{"formula": "Tb2Fe8Co6Tl3", "sg": "R-3m", "xc": "PBE", "cell volume per atom [Å³ per atom]": 15.4}
{"formula": "trigonal CdZn5Te6", "sg": "P3m1, trigonal", "xc": "r2SCAN+rVV10", "cell volume per atom [Å³ per atom]": 29.1}
{"formula": "α-Sr3P2O8", "sg": "R-3m", "case": "+2% uniaxial strain along [11-20]", "xc": "LAK", "cell volume per atom [Å³ per atom]": 13.1, "observed": "unstrained Sr3P2O8 (R-3m): volume = 12.76 Å³/atom (diffraction)"}
{"formula": "In3GaSbBi3", "sg": "Pmm2", "case": "-0.5% uniaxial strain along [100]", "xc": "vdW-DF-C09", "cell volume per atom [Å³ per atom]": 28.7}
{"formula": "tetragonal Ge2Si", "sg": "I-4m2, tetragonal", "xc": "GFN1-xTB (tight binding)", "cell volume per atom [Å³ per atom]": 23.5}
{"formula": "monoclinic Ag3Cu3Sn2", "sg": "Pm, monoclinic", "case": "uniaxially strained by +2% along [100]", "xc": "PET-OMAD-S (machine-learned potential)", "cell volume per atom [Å³ per atom]": 16.1}
{"formula": "trigonal rhenium sulfide selenide (ReSeS)", "sg": "P-3m1, trigonal", "xc": "rev-vdW-DF2", "cell volume per atom [Å³ per atom]": 18.7}
{"formula": "tetragonal Ti2Ta2Co2C", "sg": "I-4m2, tetragonal", "xc": "PBE", "cell volume per atom [Å³ per atom]": 13.5}
{"formula": "trigonal TaMoS2Se2", "sg": "P3m1, trigonal", "case": "under 3 GPa", "xc": "PBE+D3(BJ)", "cell volume per atom [Å³ per atom]": 18.4}
{"formula": "trigonal InBN2", "sg": "P3m1, trigonal", "xc": "SevenNet-0 (machine-learned potential)", "cell volume per atom [Å³ per atom]": 10.8}
{"formula": "Bi2ScAlO6", "sg": "P4/mmm", "case": "at 1.5 GPa", "xc": "PET-OMAD-S (machine-learned potential)", "cell volume per atom [Å³ per atom]": 11.7}
{"formula": "tetragonal LaNi2Ge2", "sg": "I4/mmm, tetragonal", "xc": "PBE", "cell volume per atom [Å³ per atom]": 17.9}
{"formula": "SrZrO3", "sg": "P4/mbm", "xc": "PBE", "cell volume per atom [Å³ per atom]": 14.2, "observed": "SrZrO3 (Pnma): volume = 13.79 Å³/atom (diffraction)"}
{"formula": "monoclinic Al3B5As8", "sg": "Cm, monoclinic", "case": "biaxially strained by -2% in the (010) plane", "xc": "r²SCAN", "cell volume per atom [Å³ per atom]": 16.9}
{"formula": "LuCr4Al8", "sg": "I4/mmm", "xc": "PBE", "cell volume per atom [Å³ per atom]": 15.3}
{"formula": "orthorhombic ordered Ge0.4Si0.6", "sg": "Imm2, orthorhombic", "xc": "PBEsol", "cell volume per atom [Å³ per atom]": 21.0}
{"formula": "rhombohedral BiAlO3", "sg": "R3m, rhombohedral", "xc": "PBE", "cell volume per atom [Å³ per atom]": 11.5}
{"formula": "hexagonal TaWS4", "sg": "P-6m2, hexagonal", "case": "biaxially strained by +2% in the (0001) plane", "xc": "PBE+D3(BJ)", "cell volume per atom [Å³ per atom]": 18.7}
{"formula": "orthorhombic ZrTi2MoSi8", "sg": "C222, orthorhombic", "xc": "PET-OMAD-S (machine-learned potential)", "cell volume per atom [Å³ per atom]": 14.3}
{"formula": "rhombohedral Bi2FeAlO6", "sg": "R3, rhombohedral", "xc": "SevenNet-l3i5 (machine-learned potential)", "cell volume per atom [Å³ per atom]": 12.1}
{"formula": "W4S3Se5", "sg": "P3m1", "case": "-2% biaxial strain in the (0001) plane", "xc": "GFN1-xTB (tight binding)", "remark": "doubtful: it relaxed to a cell whose proportions differ from the given one's by over 8%", "cell volume per atom [Å³ per atom]": 17.5}
{"formula": "rhombohedral ordered In0.8Ga0.2As", "sg": "R3m, rhombohedral", "case": "under 4 GPa", "xc": "r2SCAN+rVV10", "cell volume per atom [Å³ per atom]": 25.6}
{"formula": "NbGeO4", "sg": "Cmmm", "xc": "MACE-MPA-0 (machine-learned potential)", "cell volume per atom [Å³ per atom]": 11.1}
{"formula": "L12 Ni3Ge", "xc": "WC", "cell volume per atom [Å³ per atom]": 11.1}
{"formula": "cubic MgZnCo4O8", "sg": "F-43m, cubic", "xc": "SevenNet-0+D3(BJ) (machine-learned potential)", "cell volume per atom [Å³ per atom]": 9.5}
{"formula": "cubic NaBaSnBiO6", "sg": "F-43m, cubic", "xc": "PBE", "cell volume per atom [Å³ per atom]": 14.8}
{"formula": "alpha-cristobalite germania", "case": "biaxially strained by -0.8% in the (110) plane", "xc": "PBE+D3(BJ)", "cell volume per atom [Å³ per atom]": 14.2, "observed": "unstrained GeO2 (P42/mnm): volume = 9.23 Å³/atom (diffraction)"}
{"formula": "orthorhombic sodium germanate (Na2GeO3)", "sg": "Cmc2_1, orthorhombic", "case": "under 15 GPa", "xc": "AM05", "cell volume per atom [Å³ per atom]": 11.7, "observed": "Na2GeO3 (Cmc21) at ambient pressure: volume = 13.78 Å³/atom (diffraction)"}
{"formula": "YAgOS", "sg": "I-4m2", "xc": "LAK", "cell volume per atom [Å³ per atom]": 19.0}
{"formula": "trigonal Nb2W2SSe7", "sg": "P3m1, trigonal", "case": "under 4 GPa", "xc": "PBE+D3(BJ)", "cell volume per atom [Å³ per atom]": 18.9}
{"formula": "tetragonal EuPd2Ge2", "sg": "P4/nmm, tetragonal", "case": "biaxially strained by +1.5% in the (110) plane", "xc": "PBE", "cell volume per atom [Å³ per atom]": 19.8}
{"formula": "hexagonal Zr4AlN3", "sg": "P6_3/mmc, hexagonal", "xc": "PET-OMAD-S (machine-learned potential)", "cell volume per atom [Å³ per atom]": 13.9}